Computed values

According to DFT (PBEsol), tetragonal CHfNZr in P4/mmm, no. 123 has a mean atomic volume of 12.0 Å³/atom.
At the GFN1-xTB (tight binding) level, orthorhombic ordered AlP0.75Sb0.25 in Pmm2, no. 25 shows a mean atomic volume of 22.1 Å³/atom.
According to PET-OMat-S (machine-learned potential), rhombohedral AlGaIn2Se6 in R3, no. 146 has a mean atomic volume of 24.1 Å³/atom.
According to r2SCAN+rVV10, monoclinic Mo2ReS6 in Cm, no. 8 has a mean atomic volume of 18.0 Å³/atom.
According to DFT (r2SCAN), orthorhombic NiPtRu2 in Pmmm, no. 47 has a mean atomic volume of 13.3 Å³/atom.
At the rigid-ion Morse (force field) level, orthorhombic Ge3O16SiSn4 in Pmm2, no. 25 shows a mean atomic volume of 10.6 Å³/atom.
According to rev-vdW-DF2, NbWS4 in Pmma has a mean atomic volume of 18.7 Å³/atom.
According to DFT (r2SCAN), tetragonal AuSi3Sr in I4mm, no. 107 has a mean atomic volume of 19.4 Å³/atom.
According to PET-MAD-S 1.6 (machine-learned potential), orthorhombic zinc (Zn) in Cmcm, no. 63 (remark: doubtful: it relaxed to a cell whose proportions differ from the given one's by over 8%) has a mean atomic volume of 15.1 Å³/atom. Experimentally, Zn (P63/mmc) has a volume of 15.21 Å³/atom (diffraction).
At the SevenNet-l3i5 (machine-learned potential) level, AgBiOTe in P4/nmm shows a mean atomic volume of 21.8 Å³/atom.
At the SevenNet-l3i5 (machine-learned potential) level, orthorhombic AlInO4Zn in Imma, no. 74 shows a mean atomic volume of 11.5 Å³/atom.
According to MACE-MPA-0 (machine-learned potential), tetragonal Ge2Hf3 in P4/mbm, no. 127 has a mean atomic volume of 18.7 Å³/atom.